Calculated properties

crystal	space group	method	result	experiment
Rh2NiGe	Fmmm, no. 69	DFT-r2SCAN	saturation magnetisation μ_0M_s 0.29 T; spin polarization ratio at the Fermi level -9 %	Rh2NiGe (Fm-3m): saturation moment per atom 0.1425 μB (4.2 K, magnetization)
Ca2LaAu	Pnma, no. 62	DFT-r2SCAN	saturation magnetisation μ_0M_s 0.015 T; spin polarization ratio at the Fermi level 6 %	-
Fe5CoPt2	I4/mmm, no. 139	DFT-r2SCAN	saturation magnetisation μ_0M_s 2.01 T; spin polarization ratio at the Fermi level -55 %	-
Tl4USe4	C2/m, no. 12	r2SCAN+rVV10	saturation magnetisation μ_0M_s 0.085 T	-
TiTa2Rh3	Cmmm, no. 65	DFT-r2SCAN	saturation magnetisation μ_0M_s 0.021 T; spin polarization ratio at the Fermi level 5 %	-
Ni6PdPt3	P21/m, no. 11	DFT-r2SCAN	saturation magnetisation μ_0M_s 0.62 T; spin polarization ratio at the Fermi level -66 %	-
NbFeGa	Imma	DFT-r2SCAN	saturation magnetisation μ_0M_s 0.63 T; spin polarization ratio at the Fermi level -9 %	-
Ni9CuGe2	P4/mmm, no. 123	DFT-r2SCAN	saturation magnetisation μ_0M_s 0.27 T; spin polarization ratio at the Fermi level -66 %	-